{"formula": "trigonal CdZn5S4Te2", "sg": "P3m1", "xc": "HSE12s", "calculated smallest direct gap [eV]": 0.497}
{"formula": "face-centered cubic Pd", "case": "-1.6% axial strain in the [111] direction", "xc": "r2SCAN meta-GGA", "resistivity from phonons at 300 K (in the basal plane) [μΩ cm]": 9.413, "resistivity from phonons at 300 K (along c) [μΩ cm]": 8.876, "electron-phonon coupling constant λ": 0.392, "electrons' mean free path at 300 K [nm]": 7.849, "experimental value": "unstrained Pd (Fm-3m): resistivity = 10.8 μΩ cm (bulk value); unstrained Pd (fcc, Fm-3m): resistivity = 10.8 μΩ cm (273 K)"}
{"formula": "TaWV4", "sg": "Cmmm", "xc": "r2SCAN meta-GGA", "remark": "without LO-TO splitting", "highest zone-center phonon frequency [cm-1]": 252}
{"formula": "orthorhombic Ca2MnAg3Ge4", "sg": "C222", "xc": "DFT (PBEsol)", "volume [Å³/atom]": 19.2}
{"formula": "post-perovskite MgGeO3", "sg": "Cmcm", "case": "biaxial ε_∥ = -1%, (100) plane", "xc": "DFT (PBEsol)", "energy relative to the unstrained cell [meV/atom]": 2.603, "mean in-plane stress, positive in tension [GPa]": -4.644}
{"formula": "hexagonal Ti2InC", "sg": "P63/mmc", "case": "-2.25% axial strain in the [0001] direction", "xc": "HSE06 hybrid DFT", "volume [Å³/atom]": 14.6}
{"formula": "BaSrTe2", "sg": "R3m", "case": "on the lattice of BaCaTe2", "xc": "HSE06 hybrid DFT", "calculated band gap [eV]": 2.28}
{"formula": "trigonal VWN", "sg": "P31m", "xc": "DFT-LDA", "remark": "doubtful: it includes the strain energy of another functional's geometry", "formation energy [eV/atom]": -0.84}
{"formula": "tetragonal Zn2SnGeP4", "sg": "I-4", "case": "shear strain of +3.6% between the [100] and [001] directions", "xc": "DFT (PBEsol)", "calculated smallest direct gap [eV]": 0.923}
{"formula": "cubic Ti3SnO8", "sg": "P-43m", "xc": "DFT (PBEsol)", "remark": "without LO-TO splitting", "highest zone-center phonon frequency [cm-1]": 759}
{"formula": "phi-AgIn2", "case": "0.5 GPa", "xc": "HSE06 hybrid DFT", "density of states within about 0.2 eV of the Fermi level [states/eV per atom]": 0.322}
{"formula": "hexagonal FeSi", "sg": "P6/mmm", "xc": "DFT (PBEsol)", "net magnetic moment [μB/atom]": 0.57, "experimental value": "FeSi (phase not stated): saturation moment per atom = 0.1 μB (5 K, disordered alloy, per Fe atom, magnetisation measurements)"}
{"formula": "rhombohedral K4CdAs2", "sg": "R-3m", "case": "4 GPa", "xc": "r2SCAN meta-GGA", "volume [Å³/atom]": 32.4, "experimental value": "K4CdAs2 (R-3m) at ambient pressure: volume = 38.42 Å³/atom (diffraction)"}
{"formula": "Co3Zn", "sg": "P4/mmm", "xc": "DFT (PBEsol)", "bulk modulus [GPa]": 195}
{"formula": "tetragonal Be2CdPbSe4", "sg": "I-4", "xc": "DFT (PBEsol)", "static dielectric constant": 13.2}
{"formula": "rhombohedral Sr2SCl2", "sg": "R-3m", "xc": "vdW-DF-cx", "bulk modulus [GPa]": 19}
{"formula": "triclinic ZnYScSSe3", "sg": "P1", "case": "constrained to the ZnScInSSe3 lattice", "xc": "HSE06 hybrid DFT", "calculated smallest direct gap [eV]": 3.182}
{"formula": "CaPd2", "sg": "Imma", "xc": "DFT (PBEsol)", "formation energy [eV/atom]": -0.47}
{"formula": "β-ErH2", "sg": "Fm-3m", "xc": "r2SCAN meta-GGA", "net magnetic moment [μB/atom]": 0.86}
{"formula": "tetragonal TaNi2Cu", "sg": "I-4m2", "xc": "r2SCAN meta-GGA", "remark": "doubtful", "Drude plasma energy (along c) [eV]": 1.890}
{"formula": "rhombohedral GaAl3P2As2", "sg": "R3m", "xc": "r²SCANh", "volume [Å³/atom]": 21.5}
{"formula": "tetragonal MgCdZn2S4", "sg": "I-42m", "case": "-0.75% axial strain in the [110] direction", "xc": "rMS-RPBEl", "energy relative to the unstrained cell [meV/atom]": 0.341, "uniaxial stress, positive in tension [GPa]": -0.592}
{"formula": "trigonal CsScBiH", "sg": "P3m1", "xc": "SG4", "volume [Å³/atom]": 33.5}
{"formula": "cubic NaYRuH6", "sg": "F-43m", "xc": "vdW-DF3-opt2", "volume [Å³/atom]": 9.4}
{"formula": "ZnAlSbTe", "sg": "R3m", "xc": "DFT-LDA", "mean electron effective mass [m_e]": 0.11}
{"formula": "PtCu3", "sg": "Pm-3m", "case": "at 3 GPa", "xc": "DFT-LDA", "density of states within about 0.2 eV of the Fermi level [states/eV per atom]": 0.472}
{"formula": "In2Al3As3P2", "sg": "Imm2", "xc": "MS2", "hole mass (harmonic mean over directions) [m_e]": 0.272}
{"formula": "rhombohedral CaYSbS", "sg": "R3m", "xc": "DFT-LDA", "volume [Å³/atom]": 24.9}
{"formula": "CuAgGa4As2S4", "sg": "C222", "xc": "HISS", "calculated band gap [eV]": 1.62}
{"formula": "rhombohedral Al3ScO6", "sg": "R-3", "xc": "r²SCAN+D3(BJ)", "mean electron effective mass [m_e]": 0.49}
{"formula": "tetragonal CaFeMnGe2", "sg": "I-4m2", "xc": "LAK", "net magnetic moment [μB/atom]": 1.24}
{"formula": "Sc3Ru2Au", "sg": "P4/mmm", "xc": "PBEsol+DMFT", "largest lasting moment of a d shell in the paramagnet [μB]": 0.000, "largest instantaneous moment of a d shell [μB]": 1.423, "mass enhancement of the quasiparticles": 1.028}